Calculated properties

## LiBa2CuAs2 (Pmma)
r2SCAN results
calculated smallest direct band-gap energy E_g,dir: 0.56 eV

## TlGeI2Cl (Cc)
HSE06 results
calculated smallest direct band-gap energy E_g,dir: 1.31 eV

## SbPO4 (P21/m)
HSE06 results
calculated smallest direct band-gap energy E_g,dir: 5.97 eV
mass per unit volume: 4.10 g/cm³
decomposition energy (negative if stable): -77 meV/atom
lab value: density 4.45 g/cm³ (X-ray density)

## Cs2BrCl5 (P2_1/c)
HSE06 results
calculated smallest direct band-gap energy E_g,dir: 4.17 eV
mass per unit volume: 2.65 g/cm³

## Cd2PI (P-42c)
HSE06 results
calculated smallest direct band-gap energy E_g,dir: 1.88 eV

## ZnBe2N2 (R-3m)
HSE06 results
calculated smallest direct band-gap energy E_g,dir: 2.88 eV

## lithium carbide (Immm)
HSE06 results
calculated smallest direct band-gap energy E_g,dir: 4.72 eV

## α-Al2O3 (R-3c)
r2SCAN results
calculated smallest direct band-gap energy E_g,dir: 7.14 eV
lab value: band gap 8.8 eV (α, direct)

## LiI3 (P4_2/m)
HSE06 results
calculated smallest direct band-gap energy E_g,dir: 2.30 eV

## mercury(II) bromide iodide (Cc)
HSE06 results
calculated smallest direct band-gap energy E_g,dir: 2.27 eV
lab value: HgIBr (alloy, Cmc21): band gap 2.7 eV (approximate absorption edge from UV-vis diffuse reflectance)

## PbSO4 (Cmcm)
r2SCAN results
calculated smallest direct band-gap energy E_g,dir: 5.04 eV

## Ba3SiO (P63/mmc)
HSE06 results
calculated smallest direct band-gap energy E_g,dir: 0.51 eV
mass per unit volume: 5.00 g/cm³

## RbGa(SeO4)2 (P321)
HSE06 results
calculated smallest direct band-gap energy E_g,dir: 4.86 eV

## CsBiGe2O6 (Pm)
HSE06 results
calculated smallest direct band-gap energy E_g,dir: 4.78 eV

## GePS (Cmcm)
HSE06 results
calculated smallest direct band-gap energy E_g,dir: 1.61 eV

## LaTaO4 (Cmc21)
HSE06 results
calculated smallest direct band-gap energy E_g,dir: 5.19 eV
mass per unit volume: 7.76 g/cm³
decomposition energy (negative if stable): 7 meV/atom

## Al3NbO6 (R3m)
HSE06 results
calculated smallest direct band-gap energy E_g,dir: 2.79 eV

## Bi2In2TeSe5 (R3m)
HSE06+D3 results
calculated smallest direct band-gap energy E_g,dir: 0.90 eV
mass per unit volume: 7.38 g/cm³
decomposition energy (negative if stable): 6 meV/atom

## GeIrSe (P2_1/c)
r2SCAN+rVV10 results
calculated smallest direct band-gap energy E_g,dir: 0.92 eV

## gold(I) chloride (I4_1/amd)
HSE06 results
calculated smallest direct band-gap energy E_g,dir: 2.14 eV

## BaSnF4 (P4/nmm)
HSE06 results
calculated smallest direct band-gap energy E_g,dir: 4.57 eV

## Lu3In3SnTe7 (R3)
HSE06 results
calculated smallest direct band-gap energy E_g,dir: 1.52 eV
calculated band gap including spin-orbit coupling: 1.24 eV

## Bi2HgO4 (C2/m)
HSE06 results
calculated smallest direct band-gap energy E_g,dir: 3.54 eV

## TlSbO3 (R-3)
HSE06 results
calculated smallest direct band-gap energy E_g,dir: 3.81 eV
mass per unit volume: 6.07 g/cm³
decomposition energy (negative if stable): -126 meV/atom